Calculated properties

LaAg2Au2 (Immm) by r2SCAN → volume 21.7 Å3/atom
Rh-Cu-In compound Rh3CuIn4 (P4/mmm, #123) by MACE-MPA-0 (machine-learned potential) → volume 17.0 Å3/atom
zirconium gallium silicide ZrGaSi (P-6m2, #187) by OFR2 → volume 16.8 Å3/atom
Hf-Ru compound Hf3Ru (Immm, #71) by PBEsol → volume 18.9 Å3/atom
Ti-Nb-W-Ag compound TiNbWAg (Pmmm, #47) by r2SCAN → volume 16.7 Å3/atom
orthorhombic cesium lead bromide, -0.8% uniaxial strain along [010] by PET-MAD-S 1.6 (machine-learned potential) → volume 38.4 Å3/atom [measured: unstrained CsPbBr3 (Pnma): volume = 39.83 Å³/atom (diffraction)]
Sc4CS2 (Cmmm) by r2SCAN → volume 18.4 Å3/atom
mercury selenide (P3221, #154), -2.25% uniaxial strain along [1-100] by LDA → volume 23.9 Å3/atom [measured: unstrained HgSe (F-43m): volume = 28.07 Å³/atom (diffraction)]